Calculated properties

Calculations on Li2HgSiSe4 [I-42m, no. 121] with PBEsol+U yield a hole eff. mass (directional harmonic avg.) of 1.271 m_e.

Experimentally, ZnP2 (P21/c) has a hole mass of 4.27 m_e (along a, exciton reflectivity and transmission spectra). Calculations on ZnP2 [Pna2_1, no. 33] with DFT (LDA) (remark: doubtful) yield a hole eff. mass (directional harmonic avg.) of 0.390 m_e.

With rMS-RPBEl, we obtain for ordered MgSe0.4Te0.6 [I-4m2, no. 119] (remark: doubtful) a hole eff. mass (directional harmonic avg.) of 0.601 m_e.

Calculations on ordered NaAlSe1.5S0.5 [P1, no. 1] with DFT-PBEsol yield a hole eff. mass (directional harmonic avg.) of 0.553 m_e, a GH of 12.73 GPa, a Hill Young's modulus EH of 31.81 GPa, a highest Gamma-point phonon wavenumber of the calculated cell of 451.4 1/cm, an enthalpy of mixing ΔH_mix from the C2/c end members NaAlSe2 and NaAlS2 of 3.051 meV per atom and a ν (Hill average) of 0.249.

With TASK, we obtain for HfPb2GeO8 [Immm] a hole eff. mass (directional harmonic avg.) of 1.814 m_e.

With DFT-PBEsol, we obtain for Sr2AuO2Br [R-3m, no. 166] (remark: doubtful) a hole eff. mass (directional harmonic avg.) of 5.804 m_e.

Calculations on Al2GaBAs4 [Pmm2] with MS1 yield a hole eff. mass (directional harmonic avg.) of 0.220 m_e.

Calculations on BaGa2Se4 [I4/m, no. 87] with DFT-r2SCAN (remark: doubtful) yield a hole eff. mass (directional harmonic avg.) of 0.826 m_e.

Calculations on Zn3HgSe2STe [Pm] with DFT-HSE06 yield a hole eff. mass (directional harmonic avg.) of 0.267 m_e and an enthalpy of mixing ΔH_mix from the Pm end members Hg4Se2STe and Zn4Se2STe of 18.73 meV per atom.

With TASK, we obtain for Sc2O2S [P-3m1] a hole eff. mass (directional harmonic avg.) of 0.759 m_e.

Calculations on Tl2H2IBr3 [Fmm2, no. 42] with DFT-r2SCAN yield a hole eff. mass (directional harmonic avg.) of 0.552 m_e, a highest Gamma-point phonon wavenumber of the calculated cell of 1165 1/cm and an enthalpy of mixing ΔH_mix from the I4/mcm end members TlHBr2 and TlHI2 of 3.886 meV per atom.

With DFT (LDA), we obtain for Cu2ZnI2Cl2 [Cmm2] a hole eff. mass (directional harmonic avg.) of 0.615 m_e, a GH of 14.43 GPa, a Hill Young's modulus EH of 38.17 GPa, a highest Gamma-point phonon wavenumber of the calculated cell of 278.4 1/cm, a ν (Hill average) of 0.323 and a longitudinal wave speed cL in a polycrystal of 3.296 km/s.

With DFT-PBEsol, we obtain for AuIrS2 [R-3m, no. 166] a hole eff. mass (directional harmonic avg.) of 0.584 m_e, a GH of 38.86 GPa, a Hill Young's modulus EH of 106.4 GPa, a C11 of 177.3 GPa and a C12 of 78.81 GPa.

Calculations on ordered BaI0.5Cl1.5 [Cm, no. 8] with rVV10 (remark: doubtful) yield a hole eff. mass (directional harmonic avg.) of 1.561 m_e.

With DFT (LDA), we obtain for Sc3AlO6 [P-3m1] a hole eff. mass (directional harmonic avg.) of 0.886 m_e.

With DFT-r2SCAN, we obtain for CaZrGe2O7 [C2, no. 5] (remark: doubtful) a hole eff. mass (directional harmonic avg.) of 2.151 m_e.

With DFT (LDA), we obtain for BeCdGe2As4 [I-4, no. 82] a hole eff. mass (directional harmonic avg.) of 0.091 m_e.

With MVS, we obtain for Sn3PtO8 [Immm, no. 71] a hole eff. mass (directional harmonic avg.) of 2.079 m_e.

With DFT-PBEsol, we obtain for BaCaCdSe3 [Cmcm, no. 63] a hole eff. mass (directional harmonic avg.) of 0.406 m_e.

With MN15-L, we obtain for KBC [P-6m2, no. 187] a hole eff. mass (directional harmonic avg.) of 0.450 m_e.

With r²SCAN+rVV10, we obtain for Mg3ZnS3Te [R3m] (remark: doubtful) a hole eff. mass (directional harmonic avg.) of 0.567 m_e.

Calculations on ordered Mg0.125Cd0.25Zn0.625S [P3m1, no. 156] with DFT-PBEsol (remark: doubtful: two programs disagree under PBEsol) yield a hole eff. mass (directional harmonic avg.) of 0.623 m_e.

With DFT-PBEsol, we obtain for Fe4As3PTe4 [P1] (remark: doubtful) a hole eff. mass (directional harmonic avg.) of 1.171 m_e.

With DFT-r2SCAN, we obtain for LiCuInAlTe3S [P1, no. 1] a hole eff. mass (directional harmonic avg.) of 0.426 m_e, a highest Gamma-point phonon wavenumber of the calculated cell of 386.9 1/cm and an enthalpy of mixing ΔH_mix from the I-4 end members LiCuInAlTe4 and LiCuInAlS4 of 21.73 meV per atom.